We ran rev-vdW-DF2 on LiLuF4 (space group I41/a) and found that its elastic constant C33 is 169 GPa, its elastic constant C44 is 40.0 GPa and its elastic constant C66 is 22.8 GPa.

We ran r²SCAN on 1T-PtS2 and found that its lattice constant a is 3.547 Å and its lattice constant c is 5.610 Å. In experiments on PtS2 (P-3m1), a = 3.55 Å (CdI2 type).

We ran r2SCAN+rVV10 with independent particles and G0W0's gap, where absorption reaches 1 per μm on rock-salt BaS (space group Fm-3m) (on the r2SCAN+rVV10 structure) (remark: by direct transitions alone, 0.14 eV above the indirect gap) and found that its computed optical gap is 4.01 eV. Measurements on it find a band gap of 3.81 eV (an indirect gap, at an unstated temperature).

When Li2B4O7 (space group I41cd) is calculated with HSEsol, the static permittivity is 6. Measurements on it find a static permittivity of 8.2 (single crystal, SAW substrate).